DFT results

Task: estimate the GGA-PBE result for HgSO4 (F-43m).
Answer: volume 25.6 Å³ per atom
In experiments on HgSO4 (Pmn21), the volume is 12.59 Å³/atom (diffraction).

Task: estimate the PET-OMat-S (machine-learned potential) result for PdCu5Sn2 (Pmm2).
Answer: volume 14.8 Å³ per atom

Q: What does GGA-PBEsol give for Ga4P3Sb (Amm2) (remark: doubtful: the gap is so narrow that the bands may be crossed or inverted)?
A: The calculated minimum vertical band gap is 0.033 eV.

Task: estimate the PBE+D3(BJ) result for VW3Se6Te2 (Pm).
Answer: volume 20.8 Å³ per atom

Task: estimate the GFN1-xTB (tight binding) result for CuCl2 (P4/mmm).
Answer: volume 23.5 Å³ per atom
In experiments on CuCl2 (C2/m), the volume is 21.92 Å³/atom (diffraction).

Task: estimate the MACE-MPA-0 (machine-learned potential) result for Mg2CdHg2S5 (I-4m2).
Answer: volume 25.4 Å³ per atom

Task: estimate the WC result for PbFCl-type SrFCl.
Answer: volume 19.3 Å³ per atom
As measured, it has a volume of 19.74 Å³/atom (diffraction).

Q: What does GGA-PBEsol give for ordered AlP0.25As0.75 (Pmm2) (+0.75% biaxial strain in the (001) plane)?
A: The hole effective mass (harmonic mean over directions) is 0.255 mₑ, the energy relative to the unstrained structure is 0.847 meV atom⁻¹ and the average in-plane normal stress (+ tensile, − compressive) is 0.817 GPa.